First-principles data

## Cs2SnBr4Cl2 (I4/mmm)
PBEsol results
static dielectric constant ε0: 6.8

## MgZnO2 (P3m1), -0.8% biaxial strain in the (0001) plane
HSE06@PBE results
calculated bandgap: 3.30 eV
measured: MgZnO2 (alloy, P63mc): band gap 4.5 eV (film)

## ordered Ga0.75Al0.25As (Pmm2), biaxially strained by +1% in the (100) plane
HSE06@PBE results
calculated bandgap: 1.39 eV
measured: Ga0.75Al0.25As (alloy, F-43m): band gap 1.81 eV (film, 300 K, direct, reflectivity)

## Lu4Ag2LiCuS8 (Cm), -2.25% biaxial (001) strain at constant perpendicular cell length
PBEsol results
mean nearest-neighbour distance: 2.382 Å
smallest first-neighbour distance of silver: 2.382 Å
maximum first-shell bond length around silver: 2.510 Å